Task: estimate the r2SCAN result for Ti3W3C5 (Cm).
Answer: mean density of states in a window of roughly ±0.4 eV centred on E_F 0.347 states/eV per atom

Task: estimate the PBE result for monoclinic TaMo5N6 (C2/m) (under 2 GPa).
Answer: mean density of states in a window of roughly ±0.4 eV centred on E_F 0.445 states/eV per atom

Q: What does PBEsol give for orthorhombic TiTaC (Imma)?
A: The mean density of states in a window of roughly ±0.4 eV centred on E_F is 0.632 states/eV per atom.

Q: What does PBE give for hexagonal WMo2N3 (P63/mmc)?
A: The mean density of states in a window of roughly ±0.4 eV centred on E_F is 0.471 states/eV per atom.

Task: estimate the rVV10 result for orthorhombic WMoSi4 (Cmme).
Answer: mean density of states in a window of roughly ±0.4 eV centred on E_F 0.123 states/eV per atom

Task: estimate the PBE result for orthorhombic LaVO3 ((001) in-plane biaxial strain of +1%).
Answer: mean density of states in a window of roughly ±0.4 eV centred on E_F 0.494 states/eV per atom, degree of spin polarisation around E_F 97.45 %, largest local magnetic moment (spin contribution) 1.765 μB, total energy per atom referenced to zero strain 1.552 meV atom⁻¹ and average of the two in-plane principal stresses (tension taken as positive) 2.272 GPa
Experiment gives unstrained LaVO3 (distorted perovskite, Pnma) an ordered moment of 1.3 μB (for V, neutron scattering).

Q: What does PBE give for tetragonal ReMoO6 (P4/nmm) ((001) in-plane biaxial strain of -4.5%)?
A: The mean density of states in a window of roughly ±0.4 eV centred on E_F is 0.165 states/eV per atom, the total energy per atom referenced to zero strain is 52.56 meV atom⁻¹ and the average of the two in-plane principal stresses (tension taken as positive) is -6.130 GPa.

Task: estimate the PBE result for trigonal HfTaAlC (P-3m1) (ordered, space group P-3m1, 0% unlike pairs).
Answer: mean density of states in a window of roughly ±0.4 eV centred on E_F 0.329 states/eV per atom

Q: What does r2SCAN give for trigonal W3Mo5N8 (P-3m1) ((0001) in-plane biaxial strain of -1%)?
A: The mean density of states in a window of roughly ±0.4 eV centred on E_F is 0.349 states/eV per atom, the total energy per atom referenced to zero strain is 5.260 meV atom⁻¹ and the average of the two in-plane principal stresses (tension taken as positive) is -8.068 GPa.

Q: What does rev-vdW-DF2 give for tetragonal Sn5MgSe6 (P4mm)?
A: The mean density of states in a window of roughly ±0.4 eV centred on E_F is 0.234 states/eV per atom.

Q: What does PBE give for monoclinic HfTi2SnS8 (C2/m)?
A: The mean density of states in a window of roughly ±0.4 eV centred on E_F is 0.200 states/eV per atom.

Task: estimate the PBEsol result for scheelite-type KRuO4 ((110) in-plane biaxial strain of +4.5%) (remark: doubtful: the average over energy may be far from the value at the Fermi level itself, and can even change the other way).
Answer: mean density of states in a window of roughly ±0.4 eV centred on E_F 0.542 states/eV per atom and degree of spin polarisation around E_F 56.16 %

Q: What does optB88-vdW give for hexagonal HfV4C3 (P63/mmc) (uniaxial strain ∥ [0001]: +2%, transverse dimensions constant)?
A: The mean density of states in a window of roughly ±0.4 eV centred on E_F is 0.723 states/eV per atom.

Task: estimate the vdW-DF2 result for trigonal Ni4Ag5Sn3 (P3m1) (under 1.5 GPa).
Answer: mean density of states in a window of roughly ±0.4 eV centred on E_F 0.510 states/eV per atom

Task: estimate the PBE result for orthorhombic NiAs (Cmc21).
Answer: mean density of states in a window of roughly ±0.4 eV centred on E_F 0.585 states/eV per atom and relative energy vs. the P63/mmc polymorph -2.50 meV atom⁻¹

Q: What does PBEsol give for trigonal WCr7N8 (P3m1) (same cell size and shape as WMo7N8) (remark: doubtful)?
A: The mean density of states in a window of roughly ±0.4 eV centred on E_F is 0.759 states/eV per atom.

Q: What does LAK give for wurtzite MnO (ferromagnetic configuration)?
A: The mean density of states in a window of roughly ±0.4 eV centred on E_F is 0.037 states/eV per atom, the degree of spin polarisation around E_F is 99.20 % and the largest local magnetic moment (spin contribution) is 4.488 μB.
As measured, MnO (Fm-3m) has an ordered moment of 4.79 μB (for Mn).

Task: estimate the LDA result for cubic CoFe2O4 (Fd-3m) (under 10 GPa).
Answer: mean density of states in a window of roughly ±0.4 eV centred on E_F 0.892 states/eV per atom, degree of spin polarisation around E_F -83.19 % and largest local magnetic moment (spin contribution) 2.062 μB

Q: What does PBEsol give for rhombohedral Li8VO6 (R-3) ((0001) in-plane biaxial strain of +2%) (remark: doubtful)?
A: The mean density of states in a window of roughly ±0.4 eV centred on E_F is 0.243 states/eV per atom and the degree of spin polarisation around E_F is 99.93 %.

Q: What does SCAN give for orthorhombic TiNb3O8 (Immm) (under 4 GPa)?
A: The mean density of states in a window of roughly ±0.4 eV centred on E_F is 0.337 states/eV per atom.

Task: estimate the PBEsol result for bcc Li (initial structure: I-43d).
Answer: mean density of states in a window of roughly ±0.4 eV centred on E_F 0.477 states/eV per atom and E − E_fcc 6.43 meV atom⁻¹

Q: What does SCAN give for orthorhombic Hf2ZrNbO8 (Amm2) (remark: doubtful)?
A: The mean density of states in a window of roughly ±0.4 eV centred on E_F is 0.305 states/eV per atom.

Q: What does r2SCAN give for cubic Co (Fm-3m) (ferromagnetic configuration)?
A: The mean density of states in a window of roughly ±0.4 eV centred on E_F is 0.744 states/eV per atom, the degree of spin polarisation around E_F is -66.73 % and the largest local magnetic moment (spin contribution) is 1.935 μB.
In experiments on Co (cubic close-packed (fcc), nanocrystalline, Fm-3m), the ordered moment is 1.8 μB (film, 21.6 nm, for Co, 300 K, SQUID magnetometry).

Task: estimate the rev-vdW-DF2 result for rhombohedral Hf4Zr3N7 (R-3m) (+4.5% shear deformation between [0001] and [1-100]).
Answer: mean density of states in a window of roughly ±0.4 eV centred on E_F 0.304 states/eV per atom

Q: What does LAK give for tetragonal HfNbSn2O8 (P-4m2) (remark: doubtful)?
A: The mean density of states in a window of roughly ±0.4 eV centred on E_F is 0.256 states/eV per atom.

Q: What does PBE give for SnSi2 (P3m1)?
A: The mean density of states in a window of roughly ±0.4 eV centred on E_F is 0.164 states/eV per atom.

Task: estimate the r2SCAN result for trigonal Ta2NbMoCo8 (P3m1).
Answer: mean density of states in a window of roughly ±0.4 eV centred on E_F 1.098 states/eV per atom, degree of spin polarisation around E_F -29.22 % and largest local magnetic moment (spin contribution) 1.905 μB

Q: What does rev-vdW-DF2 give for orthorhombic InAgO (Pma2) (uniaxial strain ∥ [010]: +0.8%)?
A: The mean density of states in a window of roughly ±0.4 eV centred on E_F is 0.152 states/eV per atom, the total energy per atom referenced to zero strain is 0.068 meV atom⁻¹ and the tension-positive uniaxial stress is 0.200 GPa.

Task: estimate the LAK result for trigonal HfZrRuN3 (P-3m1) (same cell size and shape as HfZrNbN3).
Answer: mean density of states in a window of roughly ±0.4 eV centred on E_F 0.227 states/eV per atom

Q: What does r2SCAN+rVV10 give for orthorhombic CoNi3Si8 (Pmmm) (remark: doubtful)?
A: The mean density of states in a window of roughly ±0.4 eV centred on E_F is 0.159 states/eV per atom.

Q: What does PBE+D3(BJ) give for hexagonal NbW2MoSe8 (P-6m2) ((0001) in-plane biaxial strain of -4.5%)?
A: The mean density of states in a window of roughly ±0.4 eV centred on E_F is 0.273 states/eV per atom, the total energy per atom referenced to zero strain is 61.01 meV atom⁻¹ and the average of the two in-plane principal stresses (tension taken as positive) is -11.19 GPa.

Task: estimate the WC result for monoclinic SiMo4Ge7 (Pm) ((001) in-plane biaxial strain of +1%).
Answer: mean density of states in a window of roughly ±0.4 eV centred on E_F 0.141 states/eV per atom